Within r²SCAN, Al₄AsB₂Sb₅ (space group P3m1) is found to have a cell parameter a of 4.090 Å, a lattice parameter c of 20.37 Å, a density of 4.575 g/cm3, an average nearest-neighbor distance of 2.437 Å, a minimum distance from As to its nearest neighbors of 2.457 Å and a maximum distance from As to its first-shell neighbors of 2.489 Å.

Experimentally, unstrained O2Zr (baddeleyite, P21/c) has a density of 5.826 g/cm³. Within r²SCAN, anatase-type O₂Zr (space group I4₁/amd) (+2.4% equibiaxial strain in (110)) is found to have a cell parameter a of 4.003 Å, a lattice parameter c of 10.97 Å, a density of 4.665 g/cm3, an average nearest-neighbor distance of 2.079 Å, a minimum distance from O to its nearest neighbors of 2.079 Å and a maximum distance from O to its first-shell neighbors of 2.180 Å.

Within GGA-PBEsol, NbRbS₃ (space group Amm2) is found to have a cell parameter a of 4.695 Å, a b-axis lattice constant of 6.951 Å, a lattice parameter c of 7.198 Å, a density of 3.881 g/cm3, an average nearest-neighbor distance of 2.501 Å and an average distance d_avg from Nb to the 4 nearest atoms of 2.335 Å.

BaBi₄Cs₄Sr₃ (space group I-42m) (-1.6% equibiaxial strain in (001)) was studied in HSE06, where its cell parameter a equals 8.174 Å, its lattice parameter c equals 18.34 Å, its density equals 4.790 g/cm3, its average nearest-neighbor distance equals 3.578 Å, its minimum distance from Ba to its nearest neighbors equals 3.486 Å and its maximum distance from Ba to its first-shell neighbors equals 3.486 Å.

Within r²SCAN, CN₂NbTa₂ (space group Cm) is found to have a cell parameter a of 7.715 Å, a b-axis lattice constant of 2.976 Å, a lattice parameter c of 5.898 Å, a density of 12.45 g/cm3, an average nearest-neighbor distance of 2.230 Å and a β (conventional cell) of 102.9 °.

Ba₂FN (space group R-3m) was studied in r²SCAN, where its cell parameter a equals 3.994 Å, its lattice parameter c equals 19.92 Å, its density equals 5.569 g/cm3 and its average nearest-neighbor distance equals 2.799 Å.

FrSe₂Y (space group R-3m) (+1.6% strain applied along the [11-20] axis) was studied in HSE06, where its cell parameter a equals 4.264 Å, its lattice parameter c equals 25.37 Å, its density equals 5.802 g/cm3, its average nearest-neighbor distance equals 3.086 Å, its minimum distance from Fr to its nearest neighbors equals 3.659 Å and its maximum distance from Fr to its first-shell neighbors equals 3.663 Å.

La6MoO12 (space group R-3) (at 2 GPa) was studied in r²SCAN, where its cell parameter a equals 10.24 Å, its lattice parameter c equals 9.887 Å, its density equals 6.216 g/cm3, its average nearest-neighbor distance equals 2.181 Å, its minimum distance from Mo to its nearest neighbors equals 1.943 Å and its maximum distance from Mo to its first-shell neighbors equals 1.943 Å.

Within r²SCAN, ordered Mg₀.₅Zn₀.₅Pd (space group P4/mmm) is found to have a cell parameter a of 2.962 Å, a lattice parameter c of 6.745 Å, a density of 8.492 g/cm3 and an average nearest-neighbor distance of 2.659 Å.

CuH₆IrK₂ (space group P-3m1) was studied in HSE06, where its cell parameter a equals 5.733 Å, its lattice parameter c equals 4.993 Å, its density equals 3.972 g/cm3 and its average nearest-neighbor distance equals 1.955 Å.

Within r2SCAN+D3(BJ), In2Ga2S3Se (space group R3m) (+2% biaxial strain in the (0001) plane) is found to have a cell parameter a of 3.849 Å, a lattice parameter c of 47.51 Å, a density of 4.447 g/cm3, an average nearest-neighbor distance of 2.474 Å, a minimum distance from In to its nearest neighbors of 2.515 Å and a maximum distance from In to its first-shell neighbors of 2.789 Å.

Br₂Cl₄InLiNa₂ (space group P1) (-1.6% strain applied along the [100] axis) was studied in r²SCAN, where its cell parameter a equals 6.606 Å, its b-axis lattice constant equals 6.734 Å, its lattice parameter c equals 7.694 Å, its density equals 2.958 g/cm3, its average nearest-neighbor distance equals 2.593 Å and its minimum distance from Br to its nearest neighbors equals 2.638 Å.

Experimentally, CdSe (hexagonal, P63mc) has a density of 5.67 g/cm³. CdSe (space group P4₂/mnm) was studied in HSE06, where its cell parameter a equals 7.476 Å, its lattice parameter c equals 4.366 Å, its density equals 5.210 g/cm3, its average nearest-neighbor distance equals 2.635 Å and its average distance d_avg from Cd to the 4 nearest atoms equals 2.665 Å.

As measured, Na2TiO3 (C2/c) has a = 13.021, b = 13.922, c = 9.526 Å (beta, monoclinic, powder XRD, on the paper's own axes). As measured, Na2TiO3 (phase not stated) has a density of 3.19 g/cm³. Within r²SCAN, Na2TiO3 (space group C2/c) is found to have a cell parameter a of 9.891 Å, a b-axis lattice constant of 6.443 Å, a lattice parameter c of 5.531 Å, a density of 2.964 g/cm3, an average nearest-neighbor distance of 1.989 Å and a β (conventional cell) of 115.6 °.

ScZr4TiSi4 (space group P4/m) was studied in r²SCAN, where its cell parameter a equals 6.973 Å, its lattice parameter c equals 3.752 Å, its density equals 5.188 g/cm3 and its average nearest-neighbor distance equals 2.630 Å.

Mo₂Si₃Ti (space group Amm2) (-0.75% strain applied along the [010] axis) was studied in r²SCAN, where its cell parameter a equals 4.556 Å, its b-axis lattice constant equals 4.536 Å, its lattice parameter c equals 8.206 Å, its density equals 6.345 g/cm3, its average nearest-neighbor distance equals 2.611 Å and its minimum distance from Mo to its nearest neighbors equals 2.574 Å.